formula; space group; system; functional; remark; result; measured
rock-salt NaBr; Fm-3m; -1.2% biaxial strain in the (001) plane; PBE+D3(BJ); without LO-TO splitting; highest optical phonon frequency at Γ 160 cm^-1; NaBr (Fm-3m): highest zone-centre phonon 135 cm⁻¹ (film, far-infrared transmission)
Cs2AgInCl6 double perovskite; #225; +2% uniaxial strain along [111]; PBEsol; -; lowest zone-center optical phonon frequency (negative if imaginary) 31.23 cm^-1; -